{"compound": "monoclinic ordered K₀.₅Na₀.₅GaO₂", "space_group": "C2/m", "method": "GGA-PBEsol", "V/N [Å^3/atom]": 11.4}
{"compound": "wurtzite CdTe", "space_group": "P63mc", "method": "PET-OMAD-S (machine-learned potential)", "V/N [Å^3/atom]": 34.3, "observed": "CdTe (F-43m): volume 34.01 Å³/atom (diffraction)"}
{"compound": "trigonal Zn₂MgO₃", "space_group": "P3m1", "system": "ordering with P3m1 symmetry, 17% of pairs unlike", "method": "GGA-PBE", "V/N [Å^3/atom]": 12.3}
{"compound": "germanium", "method": "r²SCAN", "V/N [Å^3/atom]": 22.9, "observed": "volume 22.64 Å³/atom (298 K, diffraction)"}
{"compound": "Ge6Si5C", "space_group": "P3m1", "method": "GFN1-xTB (tight binding)", "V/N [Å^3/atom]": 21.2}
{"compound": "Al2PAs", "space_group": "P-4m2", "method": "GGA-PBEsol", "V/N [Å^3/atom]": 21.7}
{"compound": "Pd", "space_group": "Fm-3m", "method": "GGA-PBE", "V/N [Å^3/atom]": 15.3, "observed": "volume 14.71 Å³/atom (diffraction)"}
{"compound": "monoclinic SnSi₂Ge₃", "space_group": "Cc", "system": "(001) biaxial strain, ε = -1.5%", "method": "PET-MAD-S 1.6 (machine-learned potential)", "V/N [Å^3/atom]": 23.0}
{"compound": "rhombohedral sodium niobium oxide", "space_group": "R3m", "method": "GGA-PBEsol", "V/N [Å^3/atom]": 12.3, "observed": "NaNbO3 (Pbcm): volume 11.88 Å³/atom (diffraction)"}
{"compound": "monoclinic ordered Ge₀.₅Si₀.₅O₂", "space_group": "P2₁", "system": "+2% strain applied along the [100] axis", "method": "PET-OMat-S (machine-learned potential)", "V/N [Å^3/atom]": 15.7}
{"compound": "vacancy-ordered double perovskite cesium tin(IV) chloride", "method": "GGA-PBEsol", "V/N [Å^3/atom]": 30.8, "observed": "volume 30.78 Å³/atom (diffraction)"}
{"compound": "Cu2TlSe2", "space_group": "I4/mmm", "method": "GGA-PBEsol", "V/N [Å^3/atom]": 20.2}